First-principles data

Compound & Space group & System & Theory & Remark & Volume [Å³ per atom] & experimental value \\
\hline
PdK$_2$Te$_2$ & Immm & - & GGA-PBEsol & - & 31.8 & - \\
BaSe2 & I4/mmm & - & GGA-PBEsol & - & 31.8 & BaSe2 (C2/c): volume = 33.10 Å³/atom (diffraction) \\
AlSc$_2$K$_3$Sb$_3$H$_3$ & R3 & - & r2SCAN meta-GGA & - & 28.2 & - \\
lanthanum yttrium oxide (LaYO$_3$) & R-3 & - & GGA-PBEsol & - & 15.7 & - \\
lutetium (Lu) & P6$_3$/mmc & biaxial ε$_∥$ = +1%, (11-20) plane & MS2 & - & 28.2 & unstrained Lu (P63/mmc): volume = 29.50 Å³/atom (diffraction) \\
GeSi$_5$C$_5$Sn & P3m1 & - & GGA-PBEsol & - & 12.5 & - \\
GeSiC & P3m1 & P = 12 GPa & GGA-PBEsol & - & 12.7 & - \\
LiAg$_2$AsTeSe$_3$ & P1 & - & HSE06 hybrid DFT & - & 26.5 & - \\
Zn$_2$CdMgS$_4$ & I-42m & uniaxial strain ε = +1.5% along [110] & GGA-PBEsol & - & 21.4 & - \\
AlRh$_2$W & P4/mmm & - & DFT-LDA & - & 13.5 & - \\
In4SiGe3P4 & Cm & - & HSE06 hybrid DFT & - & 24.6 & - \\
AgMnF6 & No. 148 & - & CHGNet 0.3.0 (machine-learned potential) & - & 13.7 & - \\
ZnLiCsS$_2$ & I-4m2 & - & GGA-PBEsol & - & 22.2 & - \\
aluminium oxide (Al$_2$O$_3$) & P6$_3$/mmc & - & rigid-ion Morse (force field) & - & 8.8 & Al2O3 (R-3c): volume = 8.49 Å³/atom (298 K, diffraction) \\
SnHfS$_4$ & P3m1 & biaxial ε$_∥$ = +1.5%, (0001) plane & r²SCAN+D3(BJ) & - & 23.2 & - \\
YPd & Cmcm & - & GGA-PBEsol & - & 21.6 & - \\
Lu$_2$C & P-3m1 & - & r²SCAN+D3(BJ)-ATM & - & 20.5 & - \\
Na$_4$K$_3$RbS$_4$ & I4mm & - & AM05 & - & 26.6 & - \\
HfSe$_2$Cl$_2$ & P-1 & - & r²SCAN+D3(BJ) & - & 25.2 & - \\
SnMnCd & P4/nmm & - & r²SCAN+rVV10 & not the ground state & 21.1 & - \\
VLiO$_2$ & P6$_3$/mmc & - & r2SCAN meta-GGA & - & 8.1 & - \\
AlNiMoTi & F-43m & - & optB88-vdW & - & 14.2 & - \\
ordered Sr$_{0.75}$Ca$_{0.25}$F$_2$ & I4/mmm & - & DFT-LDA & - & 14.6 & - \\
K2PbGeBr6 & R3 & at 1.5 GPa & GGA-PBEsol & - & 32.3 & - \\
α-silver gallium oxide & R-3m & uniaxial strain ε = +3% along [1-100] & r2SCAN meta-GGA & - & 12.2 & unstrained AgGaO2 (Pna21): volume = 13.59 Å³/atom (293 K, diffraction) \\
SiGe$_3$S$_4$Se$_4$ & P1 & - & GGA-PBEsol & - & 24.9 & - \\
Au$_2$GeSe$_3$ & Cc & - & r2SCAN meta-GGA & - & 25.9 & - \\
Ag$_2$KRbTe$_2$ & P-3m1 & - & vdW-DF3-opt2 & - & 32.4 & - \\
copper(II) oxide (CuO) & P4$_2$/mmc & uniaxial strain ε = -2.4% along [100] & HSE06 hybrid DFT & - & 10.8 & unstrained CuO (C2/c): volume = 10.13 Å³/atom (diffraction) \\
WRbCs$_2$Br$_6$ & Fm-3m & - & GGA-PBEsol & - & 36.7 & - \\
AgNaF$_6$ & R-3 & uniaxial strain ε = -1% along [1-100] & r2SCAN meta-GGA & doubtful: two programs disagree under PBEsol & 13.8 & - \\
TiBe$_2$ & P6/mmm & - & GGA-PBEsol & - & 11.2 & - \\